Simulation summary

When tetragonal AlSb in I4_1/amd is calculated with PBE, the mean atomic volume is 23.3 Å³ per atom. When AlSb (F-43m) is measured, the volume is 28.86 Å³/atom (diffraction).
When fcc Fe in Fm-3m is calculated with r2SCAN (remark: not the ground state; doubtful), the mean atomic volume is 12.1 Å³ per atom. In experiments on it, the volume is 11.89 Å³/atom (diffraction).
We ran MACE-MPA-0 (machine-learned potential) on 3C-silicon carbide in F-43m and found that its energy relative to the R3m phase is -1.40 meV atom⁻¹.
We ran PBEsol on rhombohedral MgO6Si2Zn in R3 and found that its Hill shear modulus is 101.0 GPa, its Young's modulus (Voigt–Reuss–Hill average) is 259.2 GPa, its C11 is 431.9 GPa, its C12 is 152.6 GPa and its C13 is 83.31 GPa.
We ran PBE on Sc3InN4 in C2/m (+1.5% biaxial strain in the (001) plane) and found that its minimum optical phonon frequency ω_min at the Γ point (imaginary modes negative) is 115.0 cm-1, its mean electronic dielectric constant ε_∞ is 9.739 and its static refractive index n(0) averaged over directions is 3.121.
We ran LDA on delta′-niobium nitride in P6_3/mmc (+2% strain applied along the [0001] axis) and found that its mean atomic volume is 10.3 Å³ per atom. In the lab, unstrained NbN (P63/mmc) shows a volume of 10.55 Å³/atom (diffraction).
We ran MACE-MPA-0 (machine-learned potential) on trigonal Cd5HgS3Se3 in P3m1 (remark: without LO-TO splitting) and found that its top zone-centre optical mode is 263 cm-1.
When MoSi2-type CuHf2 in I4/mmm (+2.4% strain applied along the [001] axis) is calculated with PBEsol, the mean atomic volume is 18.2 Å³ per atom. Measurements on unstrained CuHf2 (I4/mmm) find a volume of 18.64 Å³/atom (diffraction).
We ran PBE on orthorhombic cerium nickel silicide CeNi4Si in Cmmm and found that its mean atomic volume is 13.9 Å³ per atom.
When trigonal ordered W0.5Mo0.5N in P3m1 is calculated with PET-OMat-S (machine-learned potential), the C44 is 208.7 GPa.
When TiNiGe in Pnma (-1.2% biaxial strain in the (010) plane) is calculated with BLYP, the mean atomic volume is 14.5 Å³ per atom.
When L12 Fe3Pd in Pm-3m (under 3 GPa pressure, Pm-3m starting geometry) is calculated with PBE, the magnetic moment is 2.10 μ_B/atom.
When orthorhombic C9Si7 in Pmm2 (under 0.5 GPa) is calculated with rVV10, the calculated band gap is 0.00 eV.
When cubic vanadium nickel silicide VNiSi in F-43m is calculated with PET-OMat-S (machine-learned potential) (remark: without LO-TO splitting), the top zone-centre optical mode is 334 cm-1.
We ran PBE+D3(BJ) on hexagonal S4Se4VW3 in P-6m2 and found that its density of states N(E) averaged over approximately E_F ± 0.4 eV is 0.218 states/eV per atom, its spin polarization P close to the Fermi level is -24.08 % and its maximum atom-resolved spin moment is 0.639 μ_B.
We ran PBEsol on WAs2 in C2/m (on the lattice of NbAs2) and found that its density of states N(E) averaged over approximately E_F ± 0.2 eV is 0.474 states/eV per atom.
We ran PBE on orthorhombic barium cadmium chromium arsenide Ba4Cd3Cr2As6 in Cmcm and found that its formation energy from the elements is -0.59 eV per atom.
When orthorhombic AlAsGaP in Pmc2_1 (strained +2.4% in shear between [001] and [010]) is calculated with LAK, the direction-averaged hole mass m_h (harmonic mean) is 0.330 m0.
We ran PBE on rock salt sodium bromide in Fm-3m (+2% strain applied along the [001] axis) and found that its D_calc is 3.092 g/cm3, its mean NN distance is 3.000 Å, its minimum distance from Na to its nearest neighbors is 3.000 Å, its maximum first-shell bond length around sodium is 3.071 Å and its ⟨ε_⊥⟩ is -0.385 %. As measured, unstrained NaBr (rock salt, Fm-3m) has a density of 3.203 g/cm³ (298 K, X-ray density).
When tetragonal INaSiSr2 in P4mm (strained +4.5% in shear between [100] and [001]) is calculated with vdW-DF-C09, the total energy per atom referenced to zero strain is 0.560 meV atom⁻¹ and the shearing stress is 0.092 GPa.
When tetragonal Fe-Pt-Ni compound FePt2Ni in P4/mmm is calculated with rSCAN, the density of states N(E) averaged over approximately E_F ± 0.2 eV is 0.552 states/eV per atom, the average electron speed at the Fermi level is 4.621 10⁵ m/s, the spin polarization P close to the Fermi level is -54.08 % and the maximum atom-resolved spin moment is 3.357 μ_B.
We ran r2SCAN on rhombohedral indium aluminum nitride In2AlN3 in R3 and found that its direction-averaged hole mass m_h (harmonic mean) is 0.398 m0.
When cubic AlBaLaO6Ti in F-43m (at the lattice parameters of LaPbAlTiO6) is calculated with PBE (remark: doubtful), the electron effective mass m* is 1.63 m0.
When 4H-gallium selenide is calculated with PBE+D3(BJ), the a-axis length is 3.779 Å, the unit-cell edge length c is 31.84 Å, the D_calc is 5.016 g/cm3 and the mean NN distance is 2.467 Å. Experimentally, it has a = 3.755, c = 31.99 Å (4-layer polytype, crystal structure determination). Experimentally, GaSe (phase not stated) has a density of 5040 kg/m³.
We ran GW (G0W0 from PBE) on CaSnO3 in R3m and found that its calculated band gap is 3.57 eV. In experiments on CaSnO3 (Pnma), the optical gap is 4.44 eV (at an unstated temperature).
We ran MACE-MPA-0 (machine-learned potential) on orthorhombic rubidium manganese telluride Rb2MnTe2 in Ibam (strained +4.5% in shear between [001] and [100]) and found that its total energy per atom referenced to zero strain is 2.222 meV atom⁻¹ and its shearing stress is 0.376 GPa.
When B20 nickel monosilicide is calculated with PBEsol, the density of states N(E) averaged over approximately E_F ± 0.2 eV is 0.350 states/eV per atom.
When monoclinic GeP4SiZn2 in Pc (under biaxial strain of +3.6% in the (010) plane) is calculated with HSE06@PBE, the calculated band gap is 1.50 eV.
We ran WC on tetragonal magnesium lanthanum scandium oxide MgLaScO4 in I4mm and found that its calculated band gap is 2.72 eV.
When LiBSe2 in P3m1 is calculated with LDA, the formation energy from the elements is -0.32 eV per atom.
We ran PET-OMAD-S (machine-learned potential) on orthorhombic Mg-W compound MgW in Cmmm (under biaxial strain of -0.75% in the (001) plane) and found that its minimum optical phonon frequency ω_min at the Γ point (imaginary modes negative) is 104.5 cm-1.
When tetragonal calcium palladium germanide CaPd2Ge2 in I4/mmm (under biaxial strain of -1.5% in the (001) plane) is calculated with r2SCAN, the (001) out-of-plane strain is 1.660 %.